crystal  symmetry  system  theory  remark  result  lab value
Ti4RhCu  P4/mmm  -  PBEsol  doubtful  Drude plasma energy (along c) 2.511 eV  -
LaHf2Ga2  I4/mmm  -  PET-OMat-S (machine-learned potential)  -  lowest optical phonon at the zone centre (negative if imaginary) 64.09 cm⁻¹  -
Nb3Co4Zn  R-3m  -  r²SCAN+rVV10  -  volume 14 Å³ per atom  -
Ge3CO8  P1  on the lattice of Si3CO8  HISS  -  calculated smallest direct gap 7.434 eV  -
Ga5AlP4Sb2  Pmm2  -0.75% biaxial strain in the (001) plane  HSE06  -  lowest optical phonon at the zone centre (negative if imaginary) 53.56 cm⁻¹  -
Au (gold)  Im-3m  -  vdW-DF2  -  volume 21 Å³ per atom  Au (Fm-3m): volume = 16.96 Å³/atom (diffraction)
CsSrTlCl6  P312  -  PBEsol  -  mean electron effective mass 1.11 electron masses  -
Mg2AsN3  Cmc21  -  PBEsol  -  volume 12 Å³ per atom  -